Computed values

La2YScO6 in R3 by PBEsol => bulk modulus B 130 GPa
rhombohedral double perovskite Ba2BiSbO6 by PET-OMAD-S (machine-learned potential) => volume per atom 15.6 Å3/atom; vs experimental value: volume 15.66 Å³/atom (diffraction)
Ta2Pd in #69 by PET-MAD-S 1.6 (machine-learned potential) => formation energy per atom -0.21 eV atom⁻¹
alpha-ZnP2, +1.5% [001]/[100] shear strain by r²SCAN => lowest optical phonon frequency at Γ (imaginary shown as negative) 60.20 1/cm, average high-frequency dielectric constant 9.014, n_avg (long-wavelength limit, mean over directions) 3.002; vs experimental value: unstrained ZnP2 (P41212): refractive index 3.28 (single crystal, at 632.8 nm, in the basal plane, 293 K)
MgZn2O3 in Pmm2 by WC => theoretical E_g^dir 1.416 eV; vs experimental value: MgZn2O3 (alloy, P63mc): band gap 3.99 eV (film, optical transmission)
La3YBi4 in #65 by PBEsol => formation energy per atom -1.03 eV atom⁻¹
LaZnSi in #187, +2% equibiaxial strain in (0001) by r2SCAN+rVV10 => N(E) within ~0.2 eV of E_F 0.635 states/eV per atom, average v_F 3.576 10⁵ m/s, strain energy per atom 10.80 meV/atom, mean in-plane stress σ_∥ (positive = tensile) 3.682 GPa
rhombohedral V2O3, +2% equibiaxial strain in (11-20) by r²SCAN (remark: doubtful; without LO-TO splitting) => highest phonon wavenumber at q = 0 (without LO–TO splitting) 544 1/cm
TaIrSi in #216 by r²SCAN => hole effective mass (harmonic mean over directions) 0.676 mₑ
La6Cd3In in #25 by HISS => theoretical bandgap energy 0.00 eV
Cu2Al2SSe3 in C2 by PBEsol (remark: doubtful) => average high-frequency dielectric constant 7.958, n_avg (long-wavelength limit, mean over directions) 2.821
ordered In0.2Al0.8N in #166 by r2SCAN+rVV10 => hole effective mass (harmonic mean over directions) 0.827 mₑ
Nb2GaC MAX phase in #194, +2.4% equibiaxial strain in (11-20) by HSE06 (remark: without LO-TO splitting) => highest phonon wavenumber at q = 0 (without LO–TO splitting) 665 1/cm
CsMgAuTe2 in #67 by PBEsol (remark: without LO-TO splitting) => highest phonon wavenumber at q = 0 (without LO–TO splitting) 282 1/cm
In3Al2AsSb4 in #160, -1% equibiaxial strain in (0001) by BEEF-vdW => strain energy per atom 1.899 meV/atom, mean in-plane stress σ_∥ (positive = tensile) -0.931 GPa
ordered Zn0.5Hg0.5S in #156 by PBEsol => formation energy per atom -0.48 eV atom⁻¹
ordered Mg0.5Zn0.5S in #156, under 4 GPa by r²SCAN => directionally averaged lattice thermal conductivity κ_L at 300 K 17.29 W/m-K, lattice thermal conductivity perpendicular to the c axis at 300 K 18.74 W/m-K, c-axis component of the lattice thermal conductivity tensor at 300 K 14.39 W/m-K, mean phonon thermal conductivity κ_ph at 300 K, excluding phonon-isotope scattering 18.15 W/m-K
ZrNbIn in #107 by PET-OMat-S (machine-learned potential) => lowest optical phonon frequency at Γ (imaginary shown as negative) 152.5 1/cm
ordered PtS0.5Se0.5 in #115 by PET-OMAD-S (machine-learned potential) (remark: without LO-TO splitting) => highest phonon wavenumber at q = 0 (without LO–TO splitting) 418 1/cm
TiWRuAl3 in #38 by HSE06 => formation energy per atom -0.46 eV atom⁻¹
NaTi2BiO6 in #146 by RPA@r2SCAN => formation energy per atom -2.59 eV atom⁻¹
Al2C in #194 by PET-MAD-S 1.6 (machine-learned potential) => formation energy per atom -0.08 eV atom⁻¹
LiSO3F in #12, -0.75% equibiaxial strain in (001) by LDA => theoretical E_g^dir 5.986 eV
Ca2VN3 in #15 by HSE06 => formation energy per atom -1.07 eV atom⁻¹